Simulation summary

Q: What does r2SCAN+U give for Mn$_{12}$CuCl$_{26}$ in P$\bar{1}$?
A: The cell volume per atom is 23.1 A^3/atom.

Q: What does PBE give for omeiite (OsAs$_2$)?
A: The formation energy per atom is -0.21 eV atom⁻¹.

Q: What does r2SCAN+U give for MnPb$_2$SiO$_6$ in C2/c?
A: The formation energy per atom is -2.06 eV atom⁻¹.

Task: estimate the r2SCAN result for SrSiO$_3$ in P2$_1$2$_1$2$_1$.
Answer: formation energy per atom -3.23 eV atom⁻¹
As measured, SrSiO3 (C2/c) has a formation enthalpy of -1633.9 kJ/mol, or -3.3868 eV/atom (298 K).

Q: What does r2SCAN+U+rVV10 give for VO2F in Pmn21?
A: The total magnetic moment per atom is 0.00 Bohr magnetons per atom.

Q: What does r2SCAN give for K2Ba(O2)2 in Ibam?
A: The crystallographic density D$_x$ is 3.65 g/cm³, the energy relative to competing phases is 43 meV per atom and the atomization energy per atom is 3.68 eV atom⁻¹.

Q: What does r2SCAN give for Na$_2$GeTeO$_6$ in P2$_1$/c?
A: The formation energy per atom is -1.57 eV atom⁻¹.

Task: estimate the r2SCAN+rVV10 result for TiSI in Pmmn.
Answer: total magnetic moment per atom 0.00 Bohr magnetons per atom

Q: What does HSE06 give for Mg$_2$BaAs$_2$ in I4/mmm?
A: The calculated band gap is 1.08 eV.

Task: estimate the HSE06 result for Lu3Zn2P3S2 in R3m.
Answer: calculated band gap 0.88 eV

Q: What does PBE give for EuIBr in Pnma?
A: The highest magnetic moment on any atom is 6.90 μ_B, the J$_s$ is 0.82 T and the lowest energy among non-FM spin configurations, referenced to FM is 2 meV per magnetic atom.

Q: What does HSE06 give for Au$_3$TlS$_2$ in R$\bar{3}$m?
A: The calculated band gap is 1.09 eV.

Task: estimate the r2SCAN+rVV10 result for NbTaOs$_2$K$_4$O$_{12}$ in I4$_1$/amd.
Answer: formation energy per atom -2.22 eV atom⁻¹

Q: What does r2SCAN+rVV10 give for PbO$_2$ in R$\bar{3}$m?
A: The cell volume per atom is 12.9 A^3/atom.
Experimentally, PbO2 (P42/mnm) has a volume of 13.88 Å³/atom (diffraction).

Task: estimate the r2SCAN result for cubic ReO$_3$ in Pm$\bar{3}$m.
Answer: crystallographic density D$_x$ 7.40 g/cm³, energy relative to competing phases -124 meV per atom, atomization energy per atom 5.78 eV atom⁻¹ and density of states at the Fermi level 0.21 per eV per atom
In the lab, it shows a density of 7.43 g/cm³.

Q: What does r2SCAN give for NpAcO$_4$ in C2/c?
A: The bulk modulus B is 92 GPa.

Task: estimate the PBE result for Pb2SbF7 in Cmcm.
Answer: calculated band gap 4.31 eV

Q: What does an optimally tuned hybrid (PBE-based) give for ThNF in R$\bar{3}$m?
A: The optimally tuned α$_{SR}$ is 17.3 % and the ⟨r²⟩ − ⟨r⟩² of the Wannier function used for tuning is 2.72 Å².

Task: estimate the r2SCAN result for CdPbS$_2$ in R$\bar{3}$m.
Answer: formation energy per atom -0.69 eV atom⁻¹

Q: What does r2SCAN+D4 give for C4H10O3Se3 in P1?
A: The crystallographic density D$_x$ is 2.40 g/cm³.

Task: estimate the PBE result for WMgO$_4$ in F$\bar{4}$3m.
Answer: cell volume per atom 26.8 A^3/atom
When WMgO4 (P2/c) is measured, the volume is 11.00 Å³/atom (diffraction).

Task: estimate the r2SCAN+rVV10 result for Sn$_3$RbAs$_3$ in Pnma.
Answer: crystallographic density D$_x$ 5.28 g/cm³, energy relative to competing phases -47 meV per atom and atomization energy per atom 3.25 eV atom⁻¹

Task: estimate the r2SCAN+U+rVV10 result for Mn$_3$K$_2$I$_8$ in R$\bar{3}$m (remark: the magnetic order is undecided).
Answer: highest magnetic moment on any atom 4.64 μ_B, J$_s$ 0.35 T and lowest energy among non-FM spin configurations, referenced to FM 0.0 meV per magnetic atom

Q: What does r2SCAN+U give for PdCoCsF$_5$ in Imma?
A: The calculated smallest direct gap is 1.15 eV.

Task: estimate the r2SCAN result for In$_2$Pd$_3$W$_{13}$Nb$_2$ in P4/mmm (spin polarization neglected).
Answer: shear modulus G 97 GPa and Young's modulus 256 GPa

Task: estimate the r2SCAN result for Co$_2$LiO$_3$ in Immm.
Answer: formation energy per atom -1.44 eV atom⁻¹

Task: estimate the DD-r2SCANH with spin-orbit coupling result for ThOF$_2$ in P$\bar{3}$c1.
Answer: smallest vertical gap relative to the band gap E$_g$, both from DD-r2SCANH 0.00 eV

Q: What does PBE give for TaLi$_3$S$_4$ in Pmn2$_1$?
A: The cell volume per atom is 22.2 A^3/atom.

Q: What does HSE06 give for Eu$_2$SiN$_3$H in Immm?
A: The calculated smallest direct gap is 1.50 eV and the crystallographic density D$_x$ is 7.97 g/cm³.

Task: estimate the r2SCAN result for ZnLi$_6$O$_4$ in P4$_2$/nmc.
Answer: total magnetic moment per atom 0.00 Bohr magnetons per atom

Q: What does r2SCANh give for NbYCa$_2$O$_6$ in R$\bar{3}$?
A: The formation energy per atom is -3.38 eV atom⁻¹.

Task: estimate the r2SCAN+U result for MnCaO$_2$ in Pmmn.
Answer: calculated band gap 2.96 eV